crystal  symmetry  case  theory  remark  result  lab value
BaNi2Ga2  Cmcm  neutral Ba vacancy, 30-atom cell  DFT (r2SCAN)  -  D(E) averaged from about 0.4 eV below to about 0.4 eV above E_F 0.593 states/eV per atom  -
Ag1 Mg3 Pd12  P4/mmm, #123  -  hybrid DFT (HSE06)  -  D(E) averaged from about 0.4 eV below to about 0.4 eV above E_F 0.647 states/eV per atom  -
HfTiNi2Si2  Pmn21  -  DFT (r2SCAN)  -  mean atomic volume 13.7 A^3/atom  -
AgGaSe2  P-4m2  neutral Ag-on-Se antisite, 32-atom cell  DFT (r2SCAN)  -  mean radial displacement of the defect's first coordination shell (positive outward) 0.134 Å; maximum atomic displacement in the host lattice 0.418 Å  -
Al1 Fe3  Fm-3m, #225  Au at the Fe position (next to 8 Fe), 1 of 24 replaced  DFT-PBEsol  -  ΔE_sub 1.05 eV  -
Ga1 La1 Rh1  P4/nmm, #129  (100) surface, film thickness 4.3 Å  mBEEF  -  work function φ 3.42 eV  -
Ir5 P1 Zr1  P4/mmm, #123  neutral Ir-on-Zr antisite defect, 28 atoms per supercell  DFT (LDA)  -  D(E) averaged from about 0.4 eV below to about 0.4 eV above E_F 0.652 states/eV per atom  -
B6 Cr1 Ta2  P6/mmm, #191  C at the B position (site 1 of 2), 1 of 24 replaced  PBEsol+DMFT  -  largest persistent d-electron local moment in the paramagnet 1.534 μB; largest instantaneous d-shell magnetic moment 2.385 μB  -
La7 Mg1  Fm-3m, #225  neutral Mg-on-La antisite defect (next to 12 La), supercell of 32 atoms, under magnesium-rich conditions  DFT (r2SCAN)  -  ΔE_f -0.10 eV  -
Ca1 Cu2 Si1  R-3m, #166  (11-20) surface, film thickness 8.1 Å  MS0  -  D(E) averaged from about 0.2 eV below to about 0.2 eV above E_F 0.364 states/eV per atom  -
B8 AlAs  -  Cr at the Al position, 1 of 18 replaced  revTPSS  -  D(E) averaged from about 0.4 eV below to about 0.4 eV above E_F 0.201 states/eV per atom; spin polarisation near the Fermi level 8.66 %; total magnetization of the cell 2.866 μB; largest single-site spin moment (m_max) 2.927 μB  -
Br4 Cs2 In1 K1  I4/mmm, #139  -  PET-OMAD-S (machine-learned potential)  -  C44 2.81 GPa; maximum phonon frequency at Γ (simulation cell) 103.9 cm⁻¹; isotropic Poisson ratio (VRH) 0.323; v_L (polycrystal) 2.441 km/s; transverse wave speed c_T in a polycrystalline solid 1.247 km/s; Debye temperature Θ_D from the average sound velocity 120.6 K  -
Hf2 S3  R-3, #148  (11-20) surface, film thickness 12.1 Å  r²SCAN+SOC  -  D(E) averaged from about 0.2 eV below to about 0.2 eV above E_F 0.334 states/eV per atom  -
Al1 Au2 Pd3  Cmmm, #65  Zn at the Pd position (13-fold site), doped with 16.7% zinc  vdW-DF3-opt1  -  D(E) averaged from about 0.4 eV below to about 0.4 eV above E_F 0.297 states/eV per atom  -
O2 Zr1  -  (110) film, ≈7-Å-thick layer  HSE06@PBE  -  calculated band gap 5.21 eV  -
Ag2 Ge1 S3  Imm2, #44  (010) surface, film thickness 11.6 Å  DFT (r2SCAN)  -  calculated band gap 0.43 eV  bulk Ag2 Ge1 S3 (Cmc21): band gap = 1.98 eV (optical absorption edge)
Ti2VSn2S10  C2/m  -  PBEsol+DMFT  -  largest persistent d-electron local moment in the paramagnet 1.056 μB; largest instantaneous d-shell magnetic moment 1.905 μB; quasi-particle mass in units of the bare band mass 2.413  -
Ga1 Nb1 Pd1  I4mm, #107  (110) surface, film thickness 8.2 Å  hybrid DFT (HSE06)  -  work function φ 4.23 eV  -
Sn2MnTe4  C2/m  -  TM  doubtful: it includes the strain energy of another functional's geometry  formation enthalpy -0.22 eV/atom  -
Cu2Ag3PdSn2  Pm  -  GAM  -  D(E) averaged from about 0.4 eV below to about 0.4 eV above E_F 0.316 states/eV per atom  -
Ag1 Pt9 V2  P4/mmm, #123  -  PBEsol+DMFT  -  largest persistent d-electron local moment in the paramagnet 0.814 μB; largest instantaneous d-shell magnetic moment 2.010 μB  -
ordered HfSe1.4Te0.6  P3m1, #156  -  DFT-PBEsol  -  D(E) averaged from about 0.4 eV below to about 0.4 eV above E_F 0.230 states/eV per atom  -
Sn3 Y4  I-43d, #220  neutral Sn-on-Y antisite defect, supercell of 28 atoms, under yttrium-rich conditions  DFT (r2SCAN)  -  ΔE_f 4.37 eV  -
Cr1 O4 Tm1  I4_1/amd, #141  (110) surface, film thickness 5.0 Å  DFT-PBEsol  -  largest single-site spin moment (m_max) 1.461 μB  -